r2SCAN meta-GGA predicts that GdFeO3-type TmVO<sub>3</sub> has a spin-wave velocity v<sub>sw</sub> (maximum) of 13 km/s.
r2SCAN+rVV10 gives C28H26N4O6 (P-1) an electron effective mass at 2° from the a axis of 1.5 m₀ and an electron effective mass in a direction tilted 4 degrees from the perpendicular to the ab plane of 18 m₀.
r2SCAN meta-GGA predicts that CrRhP (Pnma) has a logarithmic volume derivative of the magnetic moment of 0.80 and a K of 179 GPa.
r2SCAN + SOC gives (N<sub>2</sub>H<sub>6</sub>)Cl<sub>2</sub> (Pa-3) an E<sub>g</sub> (r2SCAN+SOC) of 6.07 eV.
r2SCAN meta-GGA gives Sr2ZnPtO6 (P21/c) a density of states at the Fermi level of 0.38 per eV per atom.
r2SCAN+U predicts that ZnFeF4 (Cmmm) has an average QTAIM atomic volume of Zn of 8.7 Å³, an average QTAIM atomic volume of Fe of 9.6 Å³ and an average QTAIM atomic volume of F of 13.2 Å³.
r2SCAN meta-GGA gives La<sub>3</sub>Rh<sub>7</sub>Zn<sub>2</sub> (R-3m) an electron occupation of the 3d subshell per zinc atom of 9.9 and a mean energy of the filled zinc 3d states measured from the Fermi level of -7.29 eV.
r2SCAN meta-GGA predicts that CdZnS<sub>2</sub> (P-4m2) has a bulk elastic modulus of 69 GPa.
r2SCAN+rVV10 gives C<sub>15</sub>H<sub>18</sub>ClNO<sub>2</sub> (P2<sub>1</sub>) a principal EFG component V<sub>zz</sub> at the N site of -3.34 ×10²¹ V/m², a nitrogen electric field gradient (EFG) asymmetry parameter of 0.28, an unsigned quadrupole coupling constant (QCC) of N of 1.65 MHz, a maximum nitrogen nuclear quadrupole resonance (NQR) frequency of 1.35 MHz, a principal EFG component V<sub>zz</sub> at the Cl site of 34.1 ×10²¹ V/m² and a chlorine electric field gradient (EFG) asymmetry parameter of 0.14.
r2SCAN meta-GGA predicts that BaAu<sub>2</sub> (I4<sub>1</sub>/amd) has an atomic volume of 29.1 Å³/atom. When BaAu2 (P6/mmm) is measured, the volume is 27.44 Å³/atom (diffraction).
HSE06 hybrid DFT predicts that Rb3Mg2NpSe6 (C2/m) has a calculated electronic band gap of 1.28 eV.
r2SCAN meta-GGA predicts that Ag<sub>6</sub>Au<sub>5</sub>Ga (Immm) has an average QTAIM atomic volume of Ag of 16.1 Å³, an average QTAIM atomic volume of Au of 19.3 Å³ and an average QTAIM atomic volume of Ga of 14.3 Å³.
r2SCAN meta-GGA gives Ca<sub>2</sub>MgAu (P4/mmm) a modulus of rigidity of 17.2 GPa, a Young's modulus (Y) of 44.2 GPa, a Poisson ratio of 0.29, a mass per unit volume of 4.61 g/cm^3, a K of 32.7 GPa and a universal elastic anisotropy index of 1.6.
r2SCAN meta-GGA predicts that Ru<sub>2</sub>Al (Cmcm) has a mean Bader effective charge Q<sub>B</sub> of Ru of -1.03 e and a mean Bader effective charge Q<sub>B</sub> of Al of 2.06 e.
r2SCAN meta-GGA gives Sc<sub>3</sub>Co<sub>2</sub> (P-3m1) a real part of the dielectric constant at a wavelength of 633 nm of 3.3 and an optical dielectric constant (imaginary part, 633 nm) of 21.
r2SCAN meta-GGA gives FePt<sub>3</sub> (I4/mmm) a shortest Fe–Pt bond length of 2.75 Å and a closest Pt–Pt contact distance of 2.75 Å.
r2SCAN+U predicts that Ca2NiMnO6 (P312) has a bandgap pressure coefficient α<sub>P</sub> of 11.9 meV/GPa, a calculated ∂E<sub>g</sub>/∂(ln V) of -1.38 eV, a calculated volume deformation potential of the minimum direct band gap of -1.08 eV, a logarithmic volume derivative of the magnetic moment of 0.21 and a K of 116 GPa.
r2SCAN meta-GGA predicts that LaCe<sub>5</sub>N<sub>6</sub> (C2/m) has a stiffness coefficient c<sub>11</sub> of 224 GPa, a stiffness coefficient c<sub>12</sub> of 70.3 GPa, a stiffness coefficient c<sub>13</sub> of 72.5 GPa, a stiffness coefficient c<sub>22</sub> of 223 GPa, a stiffness coefficient c<sub>23</sub> of 71.8 GPa and a stiffness coefficient c<sub>33</sub> of 224 GPa.
r2SCAN meta-GGA gives SmIr<sub>2</sub>Si<sub>2</sub> (I4/mmm) (remark: metallic, and in good metals electrons carry most of the heat) a B/G of 1.56, a P-wave velocity V<sub>P</sub> of 5.34 km/s, a speed of sound (transverse waves) of 3.14 km/s, a mean acoustic wave velocity of 3.48 km/s, a θ<sub>D</sub> of 404 K and a minimum lattice contribution to the thermal conductivity of 0.99 W/m·K.
r2SCAN meta-GGA gives Nb3CrMn2 (P4/mmm) an electron occupation of the 4d subshell per niobium atom of 4.2, a mean energy of the filled niobium 4d states measured from the Fermi level of -2.55 eV, an electron occupation of the 3d subshell per chromium atom of 5.1, a mean energy of the filled chromium 3d states measured from the Fermi level of -1.70 eV, an electron occupation of the 3d subshell per manganese atom of 5.9 and a mean energy of the filled manganese 3d states measured from the Fermi level of -1.83 eV.
r2SCAN+rVV10 predicts that C<sub>8</sub>H<sub>22</sub>I<sub>6</sub>N<sub>2</sub>Pb (P2<sub>1</sub>/c) has a mean Bader effective charge Q<sub>B</sub> of N of -1.12 e, a mean Bader effective charge Q<sub>B</sub> of H of 0.16 e, a mean Bader effective charge Q<sub>B</sub> of Pb of 1.00 e, a mean Bader effective charge Q<sub>B</sub> of C of 0.04 e and a mean Bader effective charge Q<sub>B</sub> of I of -0.42 e.
r2SCAN meta-GGA gives Pd<sub>13</sub>Au<sub>3</sub> (Amm2) a magnetic moment per atom of 0.25 μB per atom.
r2SCAN meta-GGA predicts that Dy<sub>3</sub>Ga<sub>5</sub>O<sub>12</sub> garnet has an average electron effective mass of 0.34 m₀.
HSE06 hybrid DFT predicts that Rb<sub>4</sub>CuCo<sub>2</sub>O<sub>7</sub> (P-1) has a size of the largest magnetic moment inside any cobalt atomic sphere of 2.98 μ_B, a size of the largest magnetic moment inside any copper atomic sphere of 0.68 μ_B and a size of the largest magnetic moment inside any oxygen atomic sphere of 0.50 μ_B.